AlCaCu2 [R-3m]
functional: DFT (PBEsol)
volume per atom: 18.8 Å3/atom

GaHf4Pt [I422]
functional: DFT (r2SCAN)
density of states N(E) averaged over approximately E_F ± 0.2 eV: 0.935 states/eV per atom

GePb3Se4 [I4/mmm]
functional: DFT (PBEsol)
single-crystal elastic constant C44: 18.59 GPa
ν (Hill average): 0.262
isotropic aggregate V_P: 3.547 km/s
transverse elastic wave velocity in the polycrystal: 2.015 km/s
Debye temperature from elastic wave velocities: 222.8 K

PbGe3 [I-42d], on the lattice of SnGe3
functional: DFT (r2SCAN)
avg. NN distance r_NN: 2.499 angstrom
⟨d⟩ from the Pb site to its 4 NNs: 2.680 angstrom

β-N4Si3, ε = -2.4% along [0001], all other strain components zero
functional: DFT (LDA)
calculated electronic band gap: 4.37 eV
experiment: unstrained N4Si3 (amorphous): band gap 5.0 eV (stoichiometric)

NiGa2S4 [C2/m]
functional: LDA (VWN)
density of states N(E) averaged over approximately E_F ± 0.4 eV: 0.328 states/eV per atom
maximum atom-resolved spin moment: 0.872 μB

S2Tl2Zn [Ibam]
functional: DFT (r2SCAN)
volume per atom: 26.3 Å3/atom

1T-S2V [P-3m1], pressurized to 6 GPa
functional: rev-vdW-DF2
density of states N(E) averaged over approximately E_F ± 0.2 eV: 0.678 states/eV per atom
Fermi-surface average of v_F: 3.452 10⁵ m/s

CCsFO3Pb [P-6m2]
functional: hybrid DFT (HSE06)
volume per atom: 18.3 Å3/atom
experiment: volume 18.35 Å³/atom (293 K, diffraction)

AuCo2PdPt4 [P4mm]
functional: hybrid DFT (HSE06)
remark: doubtful: it includes the strain energy of another functional's geometry
formation energy per atom: -0.26 eV/atom

Mg5PdIn2 [I4/mmm], +0.5% biaxial strain in the (001) plane
functional: DFT (r2SCAN)
a: 6.238 angstrom
lattice parameter c: 8.314 angstrom
calculated density: 4.698 g/cm³
avg. NN distance r_NN: 3.030 angstrom
minimum first-shell coordination distance d_min of Mg: 3.030 angstrom
distance from magnesium to the furthest atom in its first coordination sphere: 3.119 angstrom

C6F6 [P21/c]
functional: HSE06+D3(BJ)
remark: doubtful
hole effective mass m_h* harmonically averaged over directions: 5.119 m₀

La3TiAl2O9 [P-3m1], -1.5% biaxial strain in the (11-20) plane
functional: DFT (r2SCAN)
density of states N(E) averaged over approximately E_F ± 0.4 eV: 0.148 states/eV per atom
spin polarization near the Fermi level: 76.00 %
maximum atom-resolved spin moment: 0.707 μB
strain-induced change in total energy: 0.927 meV per atom
average in-plane stress (tensile positive): -5.528 GPa

SnTe [P63/mmc]
functional: MS-B86bl
formation energy per atom: -0.21 eV/atom
experiment: SnTe (cubic, Fm-3m): formation enthalpy -61.1 kJ/mol

ordered In0.4Ga0.6As0.8Sb0.2 [R3m]
functional: PET-OMat-S (machine-learned potential)
volume per atom: 27.4 Å3/atom

C3CsMnN3 [Fm-3m]
functional: WC
density of states N(E) averaged over approximately E_F ± 0.4 eV: 0.230 states/eV per atom
spin polarization near the Fermi level: -90.70 %
maximum atom-resolved spin moment: 1.415 μB